Simulation summary

- Ca2CdPd2 (space group Immm, #71), element: Cd: r2SCAN, harmonic lowest Γ-point optical phonon frequency (r2SCAN, negative if imaginary) 72 cm-1, highest Γ-point phonon frequency without LO-TO splitting (r2SCAN) 204 cm-1, r2SCAN frequency of the softest cell-doubling mode (imaginary shown as negative) 52 cm-1, phonon ω_min (r2SCAN, negative if imaginary, else 0) 0 cm-1, r²SCAN maximum phonon frequency ω_max 210 cm-1, avg. phonon freq. (DFT, r2SCAN) 123 cm-1
- YRh4Be6 (space group P-6m2): r2SCAN, harmonic lowest Γ-point optical phonon frequency (r2SCAN, negative if imaginary) -189 cm-1, highest Γ-point phonon frequency without LO-TO splitting (r2SCAN) 579 cm-1, r2SCAN frequency of the softest cell-doubling mode (imaginary shown as negative) -147 cm-1, phonon ω_min (r2SCAN, negative if imaginary, else 0) -189 cm-1, r²SCAN maximum phonon frequency ω_max 579 cm-1
- BiLi2Pb (space group Fm-3m, #225): r2SCAN+rVV10, harmonic lowest Γ-point optical phonon frequency (r2SCAN, negative if imaginary) 68 cm-1, highest Γ-point phonon frequency without LO-TO splitting (r2SCAN) 238 cm-1, r2SCAN frequency of the softest cell-doubling mode (imaginary shown as negative) 33 cm-1, phonon ω_min (r2SCAN, negative if imaginary, else 0) 0 cm-1, r²SCAN maximum phonon frequency ω_max 256 cm-1, avg. phonon freq. (DFT, r2SCAN) 142 cm-1
- FrLaO2 (space group P63/mmc, #194): r2SCAN, harmonic lowest Γ-point optical phonon frequency (r2SCAN, negative if imaginary) 31 cm-1, highest Γ-point phonon frequency without LO-TO splitting (r2SCAN) 425 cm-1, r2SCAN frequency of the softest cell-doubling mode (imaginary shown as negative) 17 cm-1, phonon ω_min (r2SCAN, negative if imaginary, else 0) 0 cm-1, r²SCAN maximum phonon frequency ω_max 452 cm-1, avg. phonon freq. (DFT, r2SCAN) 184 cm-1
- C4ErNb3 (space group R-3m, #166): r2SCAN, harmonic lowest Γ-point optical phonon frequency (r2SCAN, negative if imaginary) 104 cm-1, highest Γ-point phonon frequency without LO-TO splitting (r2SCAN) 689 cm-1, r2SCAN frequency of the softest cell-doubling mode (imaginary shown as negative) 68 cm-1, phonon ω_min (r2SCAN, negative if imaginary, else 0) 0 cm-1, r²SCAN maximum phonon frequency ω_max 689 cm-1, avg. phonon freq. (DFT, r2SCAN) 357 cm-1
- Rh3Te4 (space group C2/m, #12), element: Te: r2SCAN+rVV10, harmonic lowest Γ-point optical phonon frequency (r2SCAN, negative if imaginary) 72 cm-1, highest Γ-point phonon frequency without LO-TO splitting (r2SCAN) 197 cm-1, r2SCAN frequency of the softest cell-doubling mode (imaginary shown as negative) 43 cm-1, phonon ω_min (r2SCAN, negative if imaginary, else 0) 0 cm-1, r²SCAN maximum phonon frequency ω_max 197 cm-1, avg. phonon freq. (DFT, r2SCAN) 133 cm-1
- CsP2PtRb (space group Cmcm, #63), element: Rb: r2SCAN+rVV10, harmonic lowest Γ-point optical phonon frequency (r2SCAN, negative if imaginary) 41 cm-1, highest Γ-point phonon frequency without LO-TO splitting (r2SCAN) 507 cm-1, r2SCAN frequency of the softest cell-doubling mode (imaginary shown as negative) 21 cm-1, phonon ω_min (r2SCAN, negative if imaginary, else 0) 0 cm-1, r²SCAN maximum phonon frequency ω_max 508 cm-1, avg. phonon freq. (DFT, r2SCAN) 145 cm-1
- GeIrSe (space group P21/c), element: Ge: r2SCAN+rVV10, harmonic lowest Γ-point optical phonon frequency (r2SCAN, negative if imaginary) 98 cm-1, highest Γ-point phonon frequency without LO-TO splitting (r2SCAN) 322 cm-1, r2SCAN frequency of the softest cell-doubling mode (imaginary shown as negative) 62 cm-1, phonon ω_min (r2SCAN, negative if imaginary, else 0) 0 cm-1, r²SCAN maximum phonon frequency ω_max 322 cm-1, avg. phonon freq. (DFT, r2SCAN) 189 cm-1
- Zr3Ni3Sb4 (space group I-43d), element: Sb: r2SCAN, harmonic lowest Γ-point optical phonon frequency (r2SCAN, negative if imaginary) 94 cm-1, highest Γ-point phonon frequency without LO-TO splitting (r2SCAN) 273 cm-1, r2SCAN frequency of the softest cell-doubling mode (imaginary shown as negative) 63 cm-1, phonon ω_min (r2SCAN, negative if imaginary, else 0) 0 cm-1, r²SCAN maximum phonon frequency ω_max 273 cm-1, avg. phonon freq. (DFT, r2SCAN) 158 cm-1
- F12Mg4Na3Rb (space group R3, #146): r2SCAN, harmonic lowest Γ-point optical phonon frequency (r2SCAN, negative if imaginary) 61 cm-1, highest Γ-point phonon frequency without LO-TO splitting (r2SCAN) 548 cm-1, r2SCAN frequency of the softest cell-doubling mode (imaginary shown as negative) 48 cm-1, phonon ω_min (r2SCAN, negative if imaginary, else 0) 0 cm-1, r²SCAN maximum phonon frequency ω_max 580 cm-1, avg. phonon freq. (DFT, r2SCAN) 266 cm-1
- ReTa2Tc (space group Fm-3m, #225): r2SCAN, harmonic lowest Γ-point optical phonon frequency (r2SCAN, negative if imaginary) 171 cm-1, highest Γ-point phonon frequency without LO-TO splitting (r2SCAN) 229 cm-1, r2SCAN frequency of the softest cell-doubling mode (imaginary shown as negative) 115 cm-1, phonon ω_min (r2SCAN, negative if imaginary, else 0) 0 cm-1, r²SCAN maximum phonon frequency ω_max 246 cm-1, avg. phonon freq. (DFT, r2SCAN) 173 cm-1
- La2Ni2Sn (space group Immm, #71): r2SCAN, harmonic lowest Γ-point optical phonon frequency (r2SCAN, negative if imaginary) 87 cm-1, highest Γ-point phonon frequency without LO-TO splitting (r2SCAN) 153 cm-1, r2SCAN frequency of the softest cell-doubling mode (imaginary shown as negative) 17 cm-1, phonon ω_min (r2SCAN, negative if imaginary, else 0) 0 cm-1, r²SCAN maximum phonon frequency ω_max 164 cm-1, avg. phonon freq. (DFT, r2SCAN) 100 cm-1
- B2KNaO4 (space group C2, #5): r2SCAN, harmonic lowest Γ-point optical phonon frequency (r2SCAN, negative if imaginary) 57 cm-1, highest Γ-point phonon frequency without LO-TO splitting (r2SCAN) 1564 cm-1, r2SCAN frequency of the softest cell-doubling mode (imaginary shown as negative) -25 cm-1, phonon ω_min (r2SCAN, negative if imaginary, else 0) -25 cm-1, r²SCAN maximum phonon frequency ω_max 1566 cm-1
- HgS2Sr (space group C2/m, #12), element: Sr: r2SCAN, harmonic lowest Γ-point optical phonon frequency (r2SCAN, negative if imaginary) 62 cm-1, highest Γ-point phonon frequency without LO-TO splitting (r2SCAN) 365 cm-1, r2SCAN frequency of the softest cell-doubling mode (imaginary shown as negative) 9 cm-1, phonon ω_min (r2SCAN, negative if imaginary, else 0) 0 cm-1, r²SCAN maximum phonon frequency ω_max 408 cm-1, avg. phonon freq. (DFT, r2SCAN) 154 cm-1
- vanadium monoxide (space group Pmmn, #59): harmonic phonons (r2SCAN, with PBE+U's Born charges) lowest Γ-point optical phonon frequency (r2SCAN, negative if imaginary) 191 cm-1, highest Γ-point phonon frequency without LO-TO splitting (r2SCAN) 480 cm-1, r2SCAN frequency of the softest cell-doubling mode (imaginary shown as negative) 114 cm-1, phonon ω_min (r2SCAN, negative if imaginary, else 0) 0 cm-1, r²SCAN maximum phonon frequency ω_max 631 cm-1, avg. phonon freq. (DFT, r2SCAN) 345 cm-1
- double perovskite Ba2MgO6U: r2SCAN, harmonic lowest Γ-point optical phonon frequency (r2SCAN, negative if imaginary) -6 cm-1, highest Γ-point phonon frequency without LO-TO splitting (r2SCAN) 751 cm-1, r2SCAN frequency of the softest cell-doubling mode (imaginary shown as negative) 67 cm-1, r²SCAN maximum phonon frequency ω_max 751 cm-1, ω_tilt of the octahedra in r2SCAN (< 0 if imaginary) -6 cm-1; vs measured: highest zone-centre phonon 753 cm⁻¹ (powder, Raman)
- LiPt2Be (space group Fm-3m): r2SCAN, harmonic lowest Γ-point optical phonon frequency (r2SCAN, negative if imaginary) 163 cm-1, highest Γ-point phonon frequency without LO-TO splitting (r2SCAN) 524 cm-1, r2SCAN frequency of the softest cell-doubling mode (imaginary shown as negative) 95 cm-1, phonon ω_min (r2SCAN, negative if imaginary, else 0) 0 cm-1, r²SCAN maximum phonon frequency ω_max 541 cm-1, avg. phonon freq. (DFT, r2SCAN) 280 cm-1
- B2Mg2O4Ti3 (space group P-6m2, #187): r2SCAN, harmonic lowest Γ-point optical phonon frequency (r2SCAN, negative if imaginary) 124 cm-1, highest Γ-point phonon frequency without LO-TO splitting (r2SCAN) 1000 cm-1, r2SCAN frequency of the softest cell-doubling mode (imaginary shown as negative) 68 cm-1, phonon ω_min (r2SCAN, negative if imaginary, else 0) 0 cm-1, r²SCAN maximum phonon frequency ω_max 1022 cm-1, avg. phonon freq. (DFT, r2SCAN) 443 cm-1
- chalcopyrite ZGP, element: Ge: r2SCAN+rVV10, harmonic lowest Γ-point optical phonon frequency (r2SCAN, negative if imaginary) 100 cm-1, highest Γ-point phonon frequency without LO-TO splitting (r2SCAN) 398 cm-1, r2SCAN frequency of the softest cell-doubling mode (imaginary shown as negative) 79 cm-1, phonon ω_min (r2SCAN, negative if imaginary, else 0) 0 cm-1, r²SCAN maximum phonon frequency ω_max 405 cm-1, avg. phonon freq. (DFT, r2SCAN) 248 cm-1; vs measured: highest zone-centre phonon 399 cm⁻¹ (optical phonon spectroscopy)
- AsCa3LiO6 (space group R-3c, #167), element: Ca: r2SCAN, harmonic lowest Γ-point optical phonon frequency (r2SCAN, negative if imaginary) 165 cm-1, highest Γ-point phonon frequency without LO-TO splitting (r2SCAN) 703 cm-1, r2SCAN frequency of the softest cell-doubling mode (imaginary shown as negative) 105 cm-1, phonon ω_min (r2SCAN, negative if imaginary, else 0) 0 cm-1, r²SCAN maximum phonon frequency ω_max 711 cm-1, avg. phonon freq. (DFT, r2SCAN) 355 cm-1
- B2Mg3O4V2 (space group R-3m, #166): r2SCAN, harmonic lowest Γ-point optical phonon frequency (r2SCAN, negative if imaginary) 100 cm-1, highest Γ-point phonon frequency without LO-TO splitting (r2SCAN) 961 cm-1, r2SCAN frequency of the softest cell-doubling mode (imaginary shown as negative) 57 cm-1, phonon ω_min (r2SCAN, negative if imaginary, else 0) 0 cm-1, r²SCAN maximum phonon frequency ω_max 1001 cm-1, avg. phonon freq. (DFT, r2SCAN) 429 cm-1
- gallium oxyhydroxide (space group R3m, #160): r2SCAN+D4, harmonic lowest Γ-point optical phonon frequency (r2SCAN, negative if imaginary) 302 cm-1, highest Γ-point phonon frequency without LO-TO splitting (r2SCAN) 2559 cm-1, r2SCAN frequency of the softest cell-doubling mode (imaginary shown as negative) 41 cm-1, phonon ω_min (r2SCAN, negative if imaginary, else 0) 0 cm-1, r²SCAN maximum phonon frequency ω_max 2961 cm-1, avg. phonon freq. (DFT, r2SCAN) 697 cm-1
- beryllium polonide (space group P63mc, #186): r2SCAN, harmonic lowest Γ-point optical phonon frequency (r2SCAN, negative if imaginary) 49 cm-1, highest Γ-point phonon frequency without LO-TO splitting (r2SCAN) 467 cm-1, r2SCAN frequency of the softest cell-doubling mode (imaginary shown as negative) 39 cm-1, phonon ω_min (r2SCAN, negative if imaginary, else 0) 0 cm-1, r2SCAN phonon cutoff frequency ω_max 485 cm-1, avg. phonon freq. (DFT, r2SCAN) 247 cm-1
- GeRhTa (space group Pnma, #62), element: Ge: r2SCAN, harmonic lowest Γ-point optical phonon frequency (r2SCAN, negative if imaginary) 85 cm-1, highest Γ-point phonon frequency without LO-TO splitting (r2SCAN) 289 cm-1, r2SCAN frequency of the softest cell-doubling mode (imaginary shown as negative) 56 cm-1, phonon ω_min (r2SCAN, negative if imaginary, else 0) 0 cm-1, r²SCAN maximum phonon frequency ω_max 297 cm-1, avg. phonon freq. (DFT, r2SCAN) 174 cm-1